Crystal  Symmetry  System  Theory  Remark  Result  experimental value
Ba2GaO3Cl  P4/nmm  -  AM05  -  harmonic average of the effective mass of holes over crystal directions 1.627 m₀  -
Zn6GeO8  Fm-3m, #225  -  DD-RSH-CAM  -  calculated band gap 4.80 eV  -
WIrO4  Cmmm, #65  -  DFT (r2SCAN)  -  mean atomic volume 11.0 Å³/atom  -
PtCu2In  P4/mmm, #123  -  MACE-MPA-0 (machine-learned potential)  -  K0 137 GPa  -
Sc2HfZrN2O4  C2, #5  -  DFT (r2SCAN)  without LO-TO splitting  highest optical phonon frequency at Γ 839 cm^-1  -
ZnGa2GeN4  I-42m, #121  +1.5% biaxial strain in the (001) plane  DFT (r2SCAN)  -  out-of-plane strain normal to (001) -1.695 %  -
B20 CoSi  P213, #198  +3% uniaxial strain along [111]  WC  -  E_strain 8.815 meV atom⁻¹; uniaxial stress (tension positive) 8.781 GPa  -
RbK2Nb3O9  P3m1, #156  -  DFT (PBEsol)  doubtful  harmonic average of the effective mass of holes over crystal directions 1.671 m₀  -
monoclinic Ag2CO3  -  -  hybrid DFT (HSE06)  -  mean atomic volume 13.6 Å³/atom  volume 12.57 Å³/atom (diffraction)
Ti2N  Pmmn  -  r2SCAN+SOC  -  mean atomic volume 12.5 Å³/atom  Ti2N (I41/amd): volume 12.58 Å³/atom (diffraction)
Al2BP2As  P3m1, #156  -  WC  -  harmonic average of the effective mass of holes over crystal directions 0.276 m₀  -
MgZr3Ir2NiAl2  Amm2, #38  -  DFT (r2SCAN)  -  electron-phonon resistivity at 300 K 51.0 μΩ cm  -
RbTaOI4  C2, #5  -  DFT (LDA)  doubtful  E_f -1.60 eV per atom  -
TaTi2SiC4  P3m1, #156  -2.4% uniaxial strain along [0001], other dimensions held  DFT (PBEsol)  without LO-TO splitting  highest optical phonon frequency at Γ 773 cm^-1  -
Ga2PN  P4/mmm, #123  +1.2% biaxial strain in the (001) plane  PET-OMAD-S (machine-learned potential)  -  mean atomic volume 13.5 Å³/atom  -
RbLiGeF6  P312, #149  -  hybrid DFT (HSE06)  doubtful  harmonic average of the effective mass of holes over crystal directions 8.543 m₀  -
Mg2CdZnO4  Amm2, #38  -  DFT (r2SCAN)  -  D_calc 4.685 g/cm3; mean NN distance 1.990 Å; cell length a 3.302 Å; lattice parameter b 6.666 Å; unit-cell edge length c 9.353 Å; mean distance d_avg of the 4 nearest atoms from the O site 2.032 Å  -
LaLuNb2O8  Cm, #8  +1% biaxial strain in the (001) plane  DFT (PBEsol)  -  lowest q = 0 optical phonon frequency ν_opt (minus sign if imaginary) -36.80 cm^-1; ε∞ (isotropic average) 5.345; isotropically averaged refractive index n(λ → ∞) 2.312  -
BaLaCu2Sb2  P-3m1, #164  -  PET-MAD-S 1.6 (machine-learned potential)  -  E_f -0.89 eV per atom  -
Zr6PtAl2  P-62m, #189  -  vdW-DF3-opt2  -  mean atomic volume 20.6 Å³/atom  -
CuPd2In3  P4/mmm, #123  -  r2SCAN+SOC  -  mean atomic volume 17.2 Å³/atom  -
As2S2Se  Pnnm, #58  -  PET-OMat-S (machine-learned potential)  -  E_f -0.01 eV per atom  -
Pb2HgS3  C2/m, #12  -  DFT (r2SCAN)  doubtful  harmonic average of the effective mass of holes over crystal directions 0.394 m₀  -
V6RuCo  Pm-3  -  optB86b-vdW  -  DOS near EF (about ±0.2 eV) 0.892 states/eV per atom  -